Calculated properties

Task: estimate the r2SCAN result for CaSnAs [Pnma].
Answer: volume 26.2 Å^3/atom

Task: estimate the r2SCAN+U result for the lithium nickel oxide LiNi₂O₄ [Imma, no. 74].
Answer: volume 9.2 Å^3/atom

Q: What does r2SCAN+D4 give for the mercury iodide HgI₃ [Pmmn, no. 59]?
A: The volume is 43.1 Å^3/atom.

Task: estimate the r2SCAN+rVV10 result for HfZr3OCl4 [R3m].
Answer: volume 21.0 Å^3/atom

Q: What does r2SCAN give for Ca3B2N4 [R-3m]?
A: The volume is 14.5 Å^3/atom.

Q: What does r2SCAN give for the lithium copper tantalum oxide Li₂CuTaO₄ [P2/c, no. 13]?
A: The volume is 9.9 Å^3/atom.

Task: estimate the r2SCAN+D4 result for beta-TaON [P21/c].
Answer: volume 10.6 Å^3/atom
In experiments on it, the volume is 10.76 Å³/atom (diffraction).

Q: What does r2SCAN+rVV10 give for NbSnO₃F [Pna2₁, no. 33]?
A: The volume is 14.1 Å^3/atom.